| Compound | Symmetry | Case | Functional | Remark | Result | experimental value |
|---|---|---|---|---|---|---|
| rhombohedral CrNaSe2 | R-3m, No. 166 | - | PW91 | - | volume 21.3 Å³ per atom | volume 20.50 Å³/atom (300 K, diffraction) |
| monoclinic NiCoPt2 | P2/m, No. 10 | - | EAM (force field) | - | volume 12.8 Å³ per atom | - |
| Hf2ZrTiO8 | C222 | -0.8% uniaxial strain along [001] | GGA-PBEsol | - | energy relative to the unstrained cell 0.359 meV/atom; uniaxial stress, positive in tension -1.027 GPa | - |
| orthorhombic ordered NiGe0.5Si0.5 | Pmc21, No. 26 | shear strain of +2.25% between the [001] and [010] directions | LDA | - | mean distance to the nearest neighbour 2.272 Å; shortest distance from Si to its first shell of neighbours 2.235 Å; longest distance from Si to its first shell of neighbours 2.746 Å | - |
| monoclinic MoZrTi2Si4 | Pm, No. 6 | - | PW91 | - | density of states within about 0.2 eV of the Fermi level 0.569 states/eV per atom | - |
| tetragonal Au2K3Rb3O2 | P-4m2, No. 115 | - | PBE0@PBE | doubtful: the step to a band edge, which was taken from another method's bands, may not hold here | calculated band gap 2.25 eV | - |
| ε-iron monosilicide | P213, No. 198 | -3% [001] uniaxial strain, lateral dimensions fixed | HSEsol | doubtful: the step to a band edge, which was taken from another method's bands, may not hold here | calculated band gap 1.28 eV | unstrained FeSi (cubic B20, P213): band gap 0.07 eV (single crystal, infrared reflectivity) |
| orthorhombic Nb2Ti2CN3 | Pmmm, No. 47 | - | r²SCAN | - | density of states within about 0.2 eV of the Fermi level 0.386 states/eV per atom | - |
| orthorhombic MnCrAs2 | Pnnm, No. 58 | - | r²SCAN | - | calculated band gap 0.00 eV | - |
| rhombohedral yttrium monoaluminate | R32, No. 155 | -3% strain applied along the [0001] axis | MACE-MPA-0+D3(BJ) (machine-learned potential) | - | energy relative to the unstrained cell 5.410 meV/atom; uniaxial stress, positive in tension -4.832 GPa | - |
| cubic Ti2CaBaO6 | Fm-3m, No. 225 | (110) biaxial strain, ε = +2% | rigid-ion Morse (force field) | without LO-TO splitting | top optical phonon 812 cm⁻¹ | - |
| orthorhombic BC2P | P2221, No. 17 | -3.6% strain applied along the [100] axis | PBE0@PBE | - | calculated smallest direct gap 2.250 eV | - |
| Pb10S9Se | C2/m | - | PET-OMAD-S (machine-learned potential) | - | bulk modulus 53 GPa | - |
| triclinic H2ZnSO5 | P-1, No. 2 | (100) biaxial strain, ε = -2.4% | mBJ | - | calculated band gap 7.32 eV | - |
| trigonal ordered Ge0.875Si0.125C | P3m1, No. 156 | (0001) in-plane biaxial strain of +1.6%, no out-of-plane cell relaxation | GFN1-xTB (tight binding) | - | calculated band gap 0.00 eV | - |
| tetragonal Ni2Pt3Co2Fe | P4mm, No. 99 | - | RPBE | - | volume 13.3 Å³ per atom | - |
| orthorhombic ordered Hf1.5Ti0.5N | Amm2, No. 38 | +1.2% strain applied along the [001] axis | GGA-PBE | - | density of states within about 0.2 eV of the Fermi level 0.440 states/eV per atom; energy relative to the unstrained cell 1.954 meV/atom; uniaxial stress, positive in tension 3.452 GPa | - |
| Ga5P4As | Imm2 | - | PET-OMat-S+D3(BJ) (machine-learned potential) | - | lowest optical phonon at the zone centre (negative if imaginary) 70.28 cm⁻¹ | - |
| rhombohedral NbTaLi2O6 | R3, No. 146 | under 6 GPa | PBEsol0 | - | calculated band gap 5.87 eV | - |
| trigonal VZrHfN3 | P-3m1, No. 164 | P-3m1 atomic arrangement with 33% mixed pairs | GGA-PBE | - | volume 10.9 Å³ per atom | - |
| trigonal Cd3SeTe2 | P3m1, No. 156 | +1% strain applied along the [1-100] axis | GGA-PBE | doubtful: the gap is so narrow that the bands may be inverted | mean electron mass 0.04 electron masses | - |
| trigonal VHf2N3 | P-3m1, No. 164 | - | LDA | doubtful: it includes the strain energy of another functional's geometry | energy of formation -1.81 eV per atom | - |
| TaSi4C5 | P3m1 | +1.5% biaxial strain in the (0001) plane, other dimensions held | r²SCAN | - | density of states within about 0.2 eV of the Fermi level 0.239 states/eV per atom; energy relative to the unstrained cell 8.566 meV/atom; mean in-plane stress, positive in tension 8.075 GPa | - |
| tetragonal diiron arsenide | P4/nmm, No. 129 | - | r²SCAN | doubtful: it includes the strain energy of another functional's geometry | energy of formation 0.04 eV per atom | - |
| HfZrMo2N4 | Cm | - | GGA-PBEsol | - | energy of formation -1.24 eV per atom | - |
| TaSi2C2Sn | Imm2 | - | MACE-MPA-0 (machine-learned potential) | without LO-TO splitting | top optical phonon 665 cm⁻¹ | - |
| ThSi2 | Fm-3m | - | GGA-PBEsol | - | volume 25.3 Å³ per atom | ThSi2 (P6/mmm): volume 20.38 Å³/atom (diffraction) |
| zinc-blende CdS | F-43m | - | LDA | - | volume 24.0 Å³ per atom | volume 24.81 Å³/atom (diffraction) |
| cubic Ga4Fe | Im-3m, No. 229 | - | PBE+rVV10L | doubtful | bulk modulus 99 GPa | - |
| Ba2TaIrO6 | P4/mmm | +1.5% biaxial strain in the (001) plane | LDA | - | volume 13.3 Å³ per atom | - |
| cubic AgAu3 | Pm-3m, No. 221 | keeping the Au3Zn lattice | LDA | - | longitudinal speed of sound in a polycrystal 3.889 km/s; transverse speed of sound in a polycrystal 1.548 km/s; elastic Debye temperature 207.4 K | - |
| rhombohedral AlZn | R-3m, No. 166 | (0001) biaxial strain, ε = +2% | PBE+D3 | - | density of states within about 0.2 eV of the Fermi level 0.301 states/eV per atom; mean Fermi velocity 14.47 10⁵ m/s; mean in-plane stress, positive in tension 2.153 GPa | - |